DFT results

crystal & space group & functional & result & measured \\
\hline
Cd5S4Se & Imm2 & DFT (PBEsol) & hole mass (harmonic mean over directions) 0.268 m_e & - \\
cubic perovskite PbSnO$_3$ & - & GW (G₀W₀@LDA) & calculated band gap 2.44 eV & PbSnO3 (Fd-3m): band gap = 2.8 eV (powder, UV-vis diffuse reflectance) \\
Pb$_5$Ge$_7$ & #143 & DFT (PBE) & density 6.806 g/cm³; mean distance to the nearest neighbour 2.649 Å; lattice constant a 7.656 Å; lattice constant c 7.423 Å; mean distance from the Pb site to its 4 nearest neighbours 2.837 Å & - \\
4H-GeC & - & HSE06 hybrid DFT & calculated smallest direct gap 4.402 eV & - \\